Calculated properties

tetragonal BaCaV2O6 [P4/mmm] (on the lattice of SrCaV2O6) was studied in PBE, where its mean distance to the closest neighbouring atom equals 2.053 Å and its mean Ba-site bond distance (CN = 12) equals 2.767 Å.

Within r2SCAN+D3(BJ), cubic Al4As3P [P-43m] is found to have a bulk modulus B of 83 GPa.

Within r2SCAN, WZrS3Se [P3m1] is found to have a density of states N(E) averaged over approximately EF ± 0.2 eV of 0.263 states/eV per atom.

Within EAM (force field), Cu [Fm-3m] is found to have a volume of 11.8 A^3/atom. As measured, it has a volume of 11.49 Å³/atom (180 K, diffraction).